Simulation summary

At the r²SCAN level, Fe<sub>2</sub>Au in #139 shows a ΔH<sub>f</sub> of 0.05 eV atom⁻¹.
At the r²SCAN level, AgNiF<sub>3</sub> in #63 shows a ΔH<sub>f</sub> of -1.84 eV atom⁻¹.
According to r2SCAN+rVV10, NaNd<sub>12</sub>Te<sub>14</sub> in #51 (treated as non-magnetic) has a ΔH<sub>f</sub> of -1.66 eV atom⁻¹.
According to r²SCAN, Mn3Nb8O16 in P-1 has a ΔH<sub>f</sub> of -2.46 eV atom⁻¹.
At the r²SCAN level, FeNi<sub>3</sub> in #65 shows a ΔH<sub>f</sub> of -0.09 eV atom⁻¹.
According to r²SCAN, Co<sub>4</sub>IrPt<sub>4</sub> in #139 has a ΔH<sub>f</sub> of -0.09 eV atom⁻¹.
At the r²SCAN level, ZnBe<sub>3</sub>Te<sub>4</sub> in #156 shows a ΔH<sub>f</sub> of -0.46 eV atom⁻¹.
At the r²SCAN level, dicesium dimolybdate in #2 shows a ΔH<sub>f</sub> of -2.24 eV atom⁻¹. Experimentally, Cs2Mo2O7 (alpha, monoclinic, P21/c) has a formation enthalpy of -2302 kJ/mol (powder, 298.15 K, solution calorimetry).
According to r²SCAN, BaHfTe<sub>3</sub> in #62 has a ΔH<sub>f</sub> of -1.43 eV atom⁻¹.
According to r²SCAN, Hf<sub>2</sub>TaSi<sub>2</sub> in #127 has a ΔH<sub>f</sub> of -0.84 eV atom⁻¹.
At the r²SCAN level, Na2W2O7 in P21/c shows a ΔH<sub>f</sub> of -2.33 eV atom⁻¹. As measured, Na2W2O7 (Cmce) has a formation enthalpy of -2.266 eV/atom (298 K).
At the r²SCAN level, CrCoB8 in P21212 shows a ΔH<sub>f</sub> of -0.13 eV atom⁻¹.
According to r²SCAN, ordered Ge<sub>0.75</sub>Si<sub>0.25</sub>O<sub>2</sub> in #154 has a ΔH<sub>f</sub> of -2.07 eV atom⁻¹.
At the r²SCAN level, NiPt<sub>2</sub>Te<sub>3</sub> in #12 shows a ΔH<sub>f</sub> of -0.28 eV atom⁻¹.
According to r²SCAN, AlCr<sub>2</sub>O<sub>6</sub> in #136 has a ΔH<sub>f</sub> of -2.32 eV atom⁻¹.
According to r²SCAN, Mn<sub>2</sub>RuCu in #123 has a ΔH<sub>f</sub> of -0.13 eV atom⁻¹.
At the r²SCAN level, YIn<sub>7</sub>O<sub>12</sub> in #148 shows a ΔH<sub>f</sub> of -2.07 eV atom⁻¹.
According to r²SCAN, LiMg<sub>2</sub>RhF<sub>8</sub> in #113 has a ΔH<sub>f</sub> of -3.03 eV atom⁻¹.
At the r²SCAN level, lead orthogermanate in #135 shows a ΔH<sub>f</sub> of -1.49 eV atom⁻¹.
According to r²SCAN, V<sub>3</sub>O in #11 has a ΔH<sub>f</sub> of -1.05 eV atom⁻¹.
According to r2SCAN+rVV10, cadmium diarsenide in #98 has a ΔH<sub>f</sub> of -0.13 eV atom⁻¹. As measured, it has a formation enthalpy of -23.4 kJ/mol (emf of a molten-salt cell).
At the r²SCAN level, FeCo<sub>2</sub>Al<sub>4</sub> in #139 shows a ΔH<sub>f</sub> of -0.33 eV atom⁻¹.
According to r²SCAN, Sr<sub>8</sub>MgGe<sub>4</sub>Ta<sub>3</sub>O<sub>24</sub> in #221 has a ΔH<sub>f</sub> of -2.86 eV atom⁻¹.
According to r2SCAN+rVV10, Nb<sub>3</sub>V in #225 has a ΔH<sub>f</sub> of 0.04 eV atom⁻¹.
According to r2SCAN+rVV10, LaBi<sub>3</sub>S<sub>6</sub> in #11 has a ΔH<sub>f</sub> of -0.98 eV atom⁻¹.
According to r2SCAN+rVV10, NaTi<sub>5</sub>O<sub>4</sub> in #160 has a ΔH<sub>f</sub> of -2.28 eV atom⁻¹.
According to HSE06+D3, NbW2S5Cl in P-3m1 has a ΔH<sub>f</sub> of -1.06 eV atom⁻¹.
At the r2SCAN+rVV10 level, AlV(P2O7)2 in P21 shows a ΔH<sub>f</sub> of -2.53 eV atom⁻¹.
According to r2SCAN+rVV10, AgRh<sub>2</sub>Se<sub>4</sub> in #12 has a ΔH<sub>f</sub> of -0.43 eV atom⁻¹.
According to HSE, Cu<sub>2</sub>Al<sub>2</sub>TeSe<sub>3</sub> in #5 has a ΔH<sub>f</sub> of -0.72 eV atom⁻¹.
According to r2SCAN+rVV10, CuMg<sub>2</sub>InSe<sub>4</sub> in #8 has a ΔH<sub>f</sub> of -0.96 eV atom⁻¹.
At the r²SCAN level, Fe<sub>3</sub>GaB<sub>4</sub> in #47 shows a ΔH<sub>f</sub> of -0.08 eV atom⁻¹.